Task: estimate the HSE result for CaSeO4 in Pnma.
Answer: calculated direct gap E_g^dir 5.99 eV

Task: estimate the HSE result for BiTlP2S6 in P2_1, monoclinic.
Answer: calculated direct gap E_g^dir 2.50 eV and calculated E_gap with SO coupling 1.70 eV
As measured, it has an optical gap of 1.81 eV (at 298 K, by diffuse reflectance) and a band gap of 1.81 eV (optical).

Task: estimate the HSE result for InZn2AgTe4 in I-42m, tetragonal.
Answer: calculated direct gap E_g^dir 1.53 eV

Task: estimate the HSE result for bis(pentafluorophenyl) telluride in P2_1, monoclinic.
Answer: calculated direct gap E_g^dir 3.67 eV

Task: estimate the HSE result for ZrCaGeO5 in P-1, triclinic.
Answer: calculated direct gap E_g^dir 5.69 eV, ρ 4.42 g/cm³ and energy above the convex hull of competing phases 5 meV atom⁻¹

Task: estimate the HSE result for Ca3Ga2O6 in P21/c.
Answer: calculated direct gap E_g^dir 4.39 eV, calculated E_gap with SO coupling 4.37 eV, ρ 3.97 g/cm³ and energy above the convex hull of competing phases 99 meV atom⁻¹

Task: estimate the HSE result for magnesium pyrovanadate in C2/c, monoclinic.
Answer: calculated direct gap E_g^dir 4.85 eV

Q: What does HSE give for Zn5TeSe4 in I-4?
A: The calculated direct gap E_g^dir is 2.24 eV, the calculated E_gap with SO coupling is 2.05 eV, the ρ is 5.27 g/cm³ and the energy above the convex hull of competing phases is 11 meV atom⁻¹.